crystal; space group; system; method; remark; average volume per atom [Å3/atom]; expt.
Ca2TiSnO6; Amm2; -; rigid-ion Morse (force field); doubtful; 12; -
B1 indium phosphide; -; -; MACE-MPA-0 (machine-learned potential); -; 21; InP (F-43m): volume 25.27 Å³/atom (diffraction)
tetragonal rutile tin dioxide; -; uniaxial [001] strain of -2%; GGA-PBEsol; -; 12; unstrained SnO2 (P42/mnm): volume 11.92 Å³/atom (diffraction)
ZnMg2O3; P-3m1, No. 164; -; optB88-vdW; -; 10; -
AlAg; P3m1, No. 156; -; EAM (force field); doubtful: it relaxed to a cell whose proportions differ from the given one's by over 8%; 17; AlAg (R-3m): volume 17.18 Å³/atom (diffraction)
NaBiTe2; R-3m; -; GGA-PBEsol; -; 32; -
Si5C3; P-43m, No. 215; -; r²SCAN; -; 13; -
cubic lanthanum oxyfluoride; F-43m, No. 216; -; r2SCAN+rVV10; -; 16; LaOF (R-3m): volume 15.96 Å³/atom (diffraction)
Co; Fm-3m; -; MACE-MPA-0 (machine-learned potential); -; 11; volume 11.13 Å³/atom (291 K, diffraction)
MgSr2Ge2O7; P-421m, No. 113; uniaxial [001] strain of +0.5%; PET-MAD-S 1.6 (machine-learned potential); -; 15; -
Sn4MnTi; P6222, No. 180; -; GGA-PBE; -; 22; -
AgLiGeO3; Pmm2, No. 25; uniaxial [001] strain of +0.5%; GGA-PBE; -; 14; -
PbGe2SiO8; P2; -; GGA-PBEsol; -; 10; -
KCuO; C2/c; at 2.5 GPa; r²SCAN; -; 18; KCuO (I-4m2) at ambient pressure: volume 19.82 Å³/atom (diffraction)
InTlS3; R3m, No. 160; -; PBE+D3(BJ); -; 22; -
Hg3Cd3S5Se; P3m1, No. 156; biaxially strained by -1% in the (0001) plane; GGA-PBEsol; -; 25; -